Simulation summary

According to SevenNet-l3i5 (machine-learned potential), LuTeCl in P4/nmm has an elastic constant C44 of 21.62 GPa, a Poisson's ratio (Hill average) of 0.359, a longitudinal speed of sound in a polycrystal of 3.606 km/s, a transverse speed of sound in a polycrystal of 1.692 km/s and an elastic Debye temperature of 194.9 K. According to PET-OMat-S+D3(BJ) (machine-learned potential), KScS2 in P-3m1 has a shear modulus (Hill average) of 31.60 GPa, a Young's modulus (Hill average) of 79.06 GPa, an elastic constant C11 of 97.93 GPa, an elastic constant C12 of 32.62 GPa, an elastic constant C13 of 25.56 GPa and an elastic constant C33 of 113.2 GPa. According to DFT-HSE06, Ti2CuPd5 in I4/mmm has a volume of 15 Å³ per atom. At the DFT-HSE06 level, GaAlB$_{2}$As$_{4}$ in Amm2 (remark: without LO-TO splitting) shows a top optical phonon of 627 cm⁻¹. At the DFT-PBEsol level, spinel Ni$_{2}$GeO$_{4}$ (+2% biaxial strain in the (001) plane, other dimensions held) shows a net moment of 0.6 μB per atom. At the DFT-PBEsol level, TaNbInC in P-3m1 shows a resistivity at 300 K of 21 μΩ cm. At the DFT-r2SCAN level, ordered Si$_{0.5}$Ge$_{0.5}$ in Pmma (+1.5% biaxial strain in the (010) plane) shows a longest distance from Si to its first shell of neighbours of 2.411 Å and a strain normal to the (010) plane of -0.614 %. According to DFT-r2SCAN, LaFeMnSi$_{2}$ in F222 (remark: doubtful) has a net moment of 0.4 μB per atom. At the DFT-PBEsol level, PtCu$_{2}$Sn$_{2}$ in P-6m2 shows an elastic constant C33 of 225.7 GPa, an elastic constant C44 of 28.19 GPa, a Drude plasma energy (mean over directions) of 5.141 eV, a Drude plasma energy (in the basal plane) of 5.368 eV, a Drude plasma energy (along c) of 4.656 eV and a resistivity times mean free path, ρλ (mean over directions) of 15.75 10⁻¹⁶ Ω m². According to DFT-HSE06, Fe$_{3}$AlSi$_{2}$ in P4/mmm has a calculated band gap of 0.0 eV. At the BLYP level, Cu$_{4}$TiTe$_{4}$ in I-42m (remark: doubtful: it includes the strain energy of another functional's geometry) shows an energy of formation of -0.3 eV per atom. According to MACE-MPA-0 (machine-learned potential), Pt6Ge2Si in P-62m has an energy of formation of -0.5 eV per atom. According to TM, HfMoGe in Pnma (+4.5% biaxial strain in the (100) plane) has a density of states within about 0.4 eV of the Fermi level of 0.506 states/eV per atom. At the DFT-PBEsol level, Al$_{3}$P$_{2}$Sb in I-4m2 (on the lattice of Al3P2As) shows a lowest optical phonon at the zone centre (negative if imaginary) of 57.87 cm⁻¹. According to DFT-r2SCAN, LiZnSbO$_{4}$ in I-4 has a volume of 14 Å³ per atom. At the DFT-r2SCAN level, ordered Mg$_{0.4}$Cd$_{0.6}$S in R3m (+1.5% biaxial strain in the (0001) plane, other dimensions held) shows an energy relative to the unstrained cell of 4.603 meV/atom and a mean in-plane stress, positive in tension of 1.961 GPa. According to DFT-r2SCAN, InBPSb in R3m has a hole mass (harmonic mean over directions) of 0.159 m_e. At the DFT-r2SCAN level, RbCsAg$_{3}$AuP$_{2}$ in Cm shows a volume of 32 Å³ per atom. At the MGGAC level, GeSeSO$_{8}$ in Cm shows a mean electron mass of 0.71 electron masses. According to DFT-r2SCAN, AgInSe$_{2}$ in R-3m (-0.75% biaxial strain in the (11-20) plane) (remark: without LO-TO splitting) has a top optical phonon of 176 cm⁻¹. Experimentally, unstrained AgInSe2 (I-42d) has a highest zone-centre phonon of 219 cm⁻¹ (single crystal, polarised far-infrared reflectivity at room temperature). At the DFT (LDA) level, Fe$_{2}$IrAl$_{3}$ in P4/mmm shows a net moment of 0.2 μB per atom. According to r²SCAN+D3(BJ), Ti3Te5Se in R3 has a density of 6.038 g/cm³, a mean distance to the nearest neighbour of 2.660 Å, a lattice constant a of 6.473 Å, a lattice constant c of 19.56 Å and a mean distance from the Ti site to its 6 nearest neighbours of 2.726 Å. According to DFT-PBEsol, ordered Ge$_{0.25}$Si$_{0.75}$ in Cmcm (-1.5% biaxial strain in the (001) plane) has a volume of 20 Å³ per atom. According to DFT-r2SCAN, Mg$_{2}$Zn$_{3}$Se$_{2}$Te$_{3}$ in R3m has a calculated band gap of 1.4 eV.